Calculations on CoRhRuTa (Pmmm, No. 47) (uniaxial [010] strain of +1.5%) with PET-OMat-S (machine-learned potential) yield an E_strain of 1.785 meV/atom and a uniaxial normal stress (compression negative) of 2.795 GPa.
Calculations on VSn₃RbO₉ (P6̄c2, No. 188) with PBE+U yield a net magnetization of 0.0 Bohr magnetons per atom.
With PBEsol, we obtain for MnIr (P4/mmm, No. 123) (remark: not the ground state) an average DOS within approximately ±0.2 eV of the Fermi level of 0.975 states/eV per atom, an avg. Fermi velocity vF of 4.897 10⁵ m/s, a spin polarisation of the electronic states near the Fermi level of 15.58 % and a maximum site-projected spin moment of 1.157 Bohr magnetons.
Calculations on ordered Ge₀.₂₅Si₀.₇₅ (R3m, No. 160) (-1.5% biaxial strain parallel to (0001)) with PBE yield an E_strain of 6.111 meV/atom and a mean in-plane stress (negative in compression) of -3.124 GPa.
With PBEsol, we obtain for B₄N₃P (Cm, No. 8) (-0.75% biaxial strain parallel to (001)) a maximum first-shell bond length around phosphorus of 1.852 Å and a strain perpendicular to the (001) plane of 0.380 %.
With PBE, we obtain for fcc Co (-2.4% biaxial strain parallel to (001)) a calculated electronic band gap of 0.0 eV. Experimentally, unstrained Co (A1, Fm-3m) has a band gap of 0 eV (metallic, no gap).
Calculations on h-BN (P63/mmc) (+2.4% biaxial strain in the (0001) plane, other dimensions held) with PBE yield a calculated smallest valence-to-conduction band gap at the same k-point of 3.384 eV. When BN (hexagonal (layered), P63/mmc) is measured, the smallest direct gap is 6.42 eV (film, 300 K, photocurrent excitation spectroscopy).
Calculations on GaAlNAs (R3m) with PBEsol (remark: doubtful) yield an avg. Fermi velocity vF of 5.758 10⁵ m/s.
With r2SCAN, we obtain for TaInSr₂O₆ (P2₁/c, No. 14) an E − E(C2/m) of -4.15 meV/atom.
With PET-OMat-S (machine-learned potential), we obtain for Bi₃Ni₂ (P3̄m1, No. 164) a polycrystalline shear modulus in the Voigt-Reuss-Hill approximation of 9.46 GPa, a Hill-averaged Young's modulus of 26.99 GPa, a C11 of 81.99 GPa, a C12 of 56.83 GPa, a C13 of 52.27 GPa and a C33 of 69.35 GPa.
With GW (G0W0 from PBE), we obtain for rock-salt CsCl (Fm-3m) (-0.5% uniaxial strain along [111]) a calculated smallest valence-to-conduction band gap at the same k-point of 7.655 eV. Measurements on unstrained CsCl (Pm-3m) find a band gap of 8.0 eV.
With r2SCAN+rVV10, we obtain for Bi₂Mg (Cmcm, No. 63) a calculated electronic band gap of 0.0 eV.
Calculations on Zn8S7Se (P3m1) (-0.75% biaxial strain in the (0001) plane) with MACE-MPA-0 (machine-learned potential) yield an E_strain of 1.054 meV/atom and a mean in-plane stress (negative in compression) of -1.103 GPa.
Calculations on a sheet of CrCl3 (+1.5% biaxial strain in its plane) with PBEsol yield a mean nearest-neighbour distance of 2.332 Å, a height difference Δz between the highest and lowest atoms of 2.619 Å, a distance from chlorine to the closest atom in its first coordination shell of 2.332 Å and a maximum first-shell bond length around chlorine of 2.332 Å.
With PBE+D3(BJ), we obtain for SnZrHfS₆ (P3m1, No. 156) (-2% biaxial strain parallel to (0001)) an E_strain of 9.801 meV/atom and a mean in-plane stress (negative in compression) of -3.518 GPa.
With PBEsol, we obtain for HfZrTi2S8 (P422) a formation energy from the elements of -1.2 eV atom⁻¹.
Calculations on ordered W₀.₅Mo₀.₅SSe (Pm, No. 6) (uniaxial [100] strain of +3%) with PBE+D3(BJ) yield a volume per atom of 19 Å³ per atom.
Calculations on CdS (P6₃/mmc, No. 194) (uniaxial [112̄0] strain of -1%) with PBEsol yield a lowest optical phonon frequency at Γ (imaginary shown as negative) of 59.12 cm^-1.
Calculations on ordered CuIn₀.₅Ga₀.₅O₂ (P3̄m1, No. 164) with PBE (remark: doubtful) yield a hole effective mass (harmonic mean over directions) of 3.128 m0.
With MACE-MPA-0 (machine-learned potential), we obtain for Cu₂CaO₄ (I4₁/a, No. 88) ((001) plane strained biaxially by -4.5%, remaining dimensions unchanged) an E_strain of 38.93 meV/atom and a mean in-plane stress (negative in compression) of -13.63 GPa.
With PBE, we obtain for GeSi2N4 (Pm) (-1% uniaxial strain along [001]) a calculated electronic band gap of 3.4 eV.
Calculations on TeMoO₆ (P4mm, No. 99) (lattice parameters set to WMoO₆ values) with PET-OMAD-S (machine-learned potential) yield a lowest optical phonon frequency at Γ (imaginary shown as negative) of -176.7 cm^-1.
With PET-OMat-S (machine-learned potential), we obtain for CuCo (P6̄m2, No. 187) (remark: without LO-TO splitting) a top zone-centre optical mode of 262 cm^-1.
Calculations on rock-salt VN (Fm-3m) (on the lattice of VC) with LDA yield a net magnetization of 0.0 Bohr magnetons per atom.
With PET-MAD-S 1.6 (machine-learned potential), we obtain for monoclinic HfO2 (P21/c) (+2.4% biaxial strain in the (001) plane) a volume per atom of 12 Å³ per atom. In experiments on unstrained HfO2 (P21/c), the volume is 11.53 Å³/atom (diffraction).
Calculations on Ni₂NBr (P4̄m2, No. 115) with PBEsol yield a formation energy from the elements of 0.1 eV atom⁻¹.
Calculations on rocksalt LaS (Fm3̄m, No. 225) with PW91 yield a volume per atom of 25 Å³ per atom. In the lab, it shows a volume of 25.08 Å³/atom (diffraction).
With LDA, we obtain for Sn₂ZrGeSi₂N₈ (Pm, No. 6) (uniaxial [001] strain of -4.5%) a me* of 0.30 m0.
With MACE-MPA-0 (machine-learned potential), we obtain for ZnCd₂O₃ (Immm, No. 71) a lowest optical phonon frequency at Γ (imaginary shown as negative) of -87.73 cm^-1.
Calculations on Ta2CrC2 (R-3m) (spins alternating (0001) planes) with LDA yield a calculated electronic band gap of 0.0 eV.
With HSE06@PBE, we obtain for ordered W₀.₅Mo₀.₅S₀.₅Te₁.₅ (Pmc2₁, No. 26) (+1% biaxial strain parallel to (001)) (remark: doubtful: the step to a band edge, which was taken from another method's bands, may not hold here) a calculated electronic band gap of 0.9 eV.
Calculations on Ru₃NbTa₂ (P4/mmm, No. 123) with PBE yield a volume per atom of 16 Å³ per atom.